Computed values

At the DD-r2SCANH level, Ba3PtO4 in I4/mmm (-1% biaxial strain in the (001) plane) shows a calculated direct band gap of 3.572 eV.
According to DD-RSH-CAM, As1 Br1 Zn2 in #115 has a calculated E_g of 2.3 eV.
According to OFR2, MoSi2-type Au2Al in #139 has a DOS near E_F (about ±0.2 eV) of 0.237 states/eV per atom and an average v_F of 11.62 10⁵ m/s.
At the vdW-DF-cx level, Co2 P2 Y1 in #139 (-2.4% (100) biaxial strain) shows a DOS near E_F (about ±0.2 eV) of 0.498 states/eV per atom, an electron spin polarization in an energy window around E_F of -13.00 % and a maximum local spin moment of 0.608 μ_B.
According to HSE, AlB2-type ZrB2 (shear strain of +2.25% between the [11-20] and [1-100] directions) has a calculated E_g of 0.0 eV.
According to TPSSh, K1 Nb1 O3 in #99 has a cell volume per atom of 13 Å³ per atom. Experimentally, it has a volume of 12.98 Å³/atom (diffraction).
According to r2SCAN-L, Ag1 Li2 Sn1 in #225 has a DOS near E_F (about ±0.2 eV) of 0.300 states/eV per atom and an average v_F of 10.16 10⁵ m/s.
At the GGA-PBEsol level, Br1 Mg1 O6 Tl1 in #149 (keeping the MgTlO6I lattice) shows a lowest optical phonon frequency at Γ (imaginary shown as negative) of 75.86 1/cm.
At the OFR2 level, Al1 Ba1 Ga3 in #107 shows a DOS near E_F (about ±0.2 eV) of 0.288 states/eV per atom.
At the PET-OMAD-S (machine-learned potential) level, C1 Ge3 Si6 in #44 shows a formation energy per atom of 0.2 eV atom⁻¹.
According to GGA-PBEsol, TiMoP in Pmmn has a DOS near E_F (about ±0.2 eV) of 0.659 states/eV per atom, a G_H of 90.04 GPa, an E_VRH of 235.8 GPa, a direction-averaged ω_p of 4.095 eV, a ρ × λ (directional average) of 11.57 10⁻¹⁶ Ω m² and a Poisson's ratio (Voigt–Reuss–Hill average) of 0.309.
At the r²SCAN level, hcp Fe ((11-20) biaxial strain, ε_∥ = +1.5%, ε_⊥ = 0) (remark: without LO-TO splitting) shows a maximum zone-center phonon frequency (no LO-TO splitting) of 306 1/cm.
At the r²SCAN level, CaAlGa3O7 in P1 (remark: doubtful: the cell isn't fully relaxed; without LO-TO splitting) shows a maximum zone-center phonon frequency (no LO-TO splitting) of 877 1/cm.
According to PET-OMat-S+D3(BJ) (machine-learned potential), Ba2 S1 Te1 in #160 has a relative total energy (R-3m phase taken as zero) of 52.77 meV per atom.
According to HSE, wolframite-type NiWO4 (+3% (100) biaxial strain) (remark: not the ground state) has a calculated E_g of 3.6 eV. Measurements on unstrained NiWO4 (wolframite, P2/c) find a band gap of 2.97 eV.
According to HSE, Br4 Cs1 In2 Na1 in #10 has a m_e* of 0.47 m_0.